When FrRbAg$_2$Te$_2$ (space group P-3m1, #164) (pressure: 3 GPa) is calculated with TPSS, the volume is 33 Å^3/atom.
We ran DFT (LDA) on Hf$_2$RuPd (space group P4/mmm, #123) and found that its volume is 17 Å^3/atom.
When HfSn3S6Se2 (space group C2/m) is calculated with rev-vdW-DF2, the volume is 25 Å^3/atom.
We ran DFT-PBEsol on Ba$_3$Sc$_4$O$_9$ (space group R-3, #148) (+4.5% (11-20) biaxial strain) and found that its volume is 15 Å^3/atom.
When LaCu$_2$BiO$_2$Se$_2$ (space group P4mm, #99) (+1% (100) biaxial strain) is calculated with r2SCAN+D3(BJ), the volume is 18 Å^3/atom.
In experiments on unstrained CsBrF6 (R-3), the volume is 17.48 Å³/atom (diffraction). We ran r2SCAN+D4 on CsBrF$_6$ (space group R-3m, #166) (+1.5% (11-20) biaxial strain) and found that its volume is 19 Å^3/atom.
When V5Ni (space group P2/m) (+1.5% biaxial strain in the (001) plane) is calculated with DFT-r2SCAN, the volume is 13 Å^3/atom.
When Pb$_6$CdSTe$_6$ (space group R3m, #160) (-1.5% (0001) biaxial strain) is calculated with MACE-MPA-0 (machine-learned potential), the volume is 33 Å^3/atom.